Task: estimate the PBEsol result for hexagonal GeTi (P6$_3$/mmc, no. 194).
Answer: lowest zone-centre optic mode frequency (negative when imaginary) 156.7 cm⁻¹

Q: What does PBEsol give for tetragonal ordered Sr$_{0.5}$Ca$_{0.5}$O (P4/mmm, no. 123)?
A: The ΔE$_f$ is -2.90 eV/atom.

Task: estimate the r2SCAN result for Mg2GeO4 (Imma) (-1% uniaxial strain along [001]) (remark: without LO-TO splitting).
Answer: ω$_{max}$(Γ) 803 cm⁻¹
As measured, unstrained Mg2GeO4 (Fd-3m) has a highest zone-centre phonon of 777 cm⁻¹ (powder, Raman).

Q: What does LDA give for tetragonal AlBiO$_2$S (P4mm, no. 99)?
A: The harmonic mean of the directional hole effective masses is 0.576 m_0, the G$_{Hill}$ is 56.54 GPa, the E$_{VRH}$ is 146.5 GPa, the stiffness matrix element C11 is 222.1 GPa and the stiffness matrix element C12 is 129.9 GPa.

Q: What does BLYP give for AgGaSn (Fmmm) (remark: doubtful: it includes the strain energy of another functional's geometry)?
A: The ΔE$_f$ is 0.18 eV/atom.

Q: What does PBEsol give for trigonal O$_6$Pd$_2$RaSr (P3m1, no. 156) (remark: doubtful: the cell and its end members may not have kept one structure)?
A: The formation energy referenced to the P63mc phases of RaPdO$_3$ and SrPdO$_3$ is 14.40 meV/atom.

Q: What does LDA give for RhAl6Ge2 (P-62m)?
A: The D(E) averaged from about 0.2 eV below to about 0.2 eV above E$_F$ is 0.205 states/eV per atom.

Task: estimate the HISS result for rhombohedral As$_4$Ga$_7$P$_2$Sb (R3m, no. 160).
Answer: calculated lowest direct bandgap 0.856 eV

Q: What does SevenNet-l3i5 (machine-learned potential) give for rhombohedral Al$_6$As$_3$GaP$_4$ (R3m, no. 160)?
A: The G$_{Hill}$ is 36.15 GPa, the E$_{VRH}$ is 93.57 GPa, the stiffness matrix element C11 is 133.9 GPa, the stiffness matrix element C12 is 53.63 GPa, the stiffness matrix element C13 is 41.39 GPa and the stiffness matrix element C33 is 141.2 GPa.

Task: estimate the r2SCAN+SOC result for tetragonal Hf$_2$HgTi (P4/mmm, no. 123).
Answer: ΔE$_f$ -0.11 eV/atom

Task: estimate the SevenNet-0 (machine-learned potential) result for FeNiSi8 (Cmmm).
Answer: G$_{Hill}$ 20.01 GPa, E$_{VRH}$ 56.03 GPa, polycrystalline Poisson's ratio ν (Hill average) 0.400, v$_L$ (polycrystal) 5.532 km s⁻¹, v$_t$ (polycrystal) 2.260 km s⁻¹ and Debye characteristic temperature from elastic data 313.2 K

Q: What does DD-r2SCANH give for cubic Au$_3$Se$_4$Ta (P$\bar{4}$3m, no. 215)?
A: The calculated band-gap energy is 1.35 eV.

Task: estimate the PET-OMAD-S (machine-learned potential) result for AgInC4N4 (P-43m) (at 3 GPa).
Answer: mean atomic volume 23.6 Å³ per atom

Q: What does PBEsol give for rhombohedral Ga$_6$Si$_5$ (R$\bar{3}$c, no. 167)?
A: The lowest zone-centre optic mode frequency (negative when imaginary) is 42.03 cm⁻¹.

Q: What does HSE06 give for monoclinic AgAuO$_4$Sr$_2$ (C2/m, no. 12) (+1% biaxial strain in the (100) plane, other dimensions held) (remark: without LO-TO splitting)?
A: The ω$_{max}$(Γ) is 563 cm⁻¹.

Task: estimate the r2SCAN result for orthorhombic B$_2$Se$_3$ (Cmc2$_1$, no. 36).
Answer: mass density 4.933 g/cc, nearest-neighbor distance averaged over all atoms 2.044 Å, lattice parameter a 10.22 Å, unit-cell parameter b 6.030 Å, c 5.648 Å and average first-shell bond length around the Se site 2.080 Å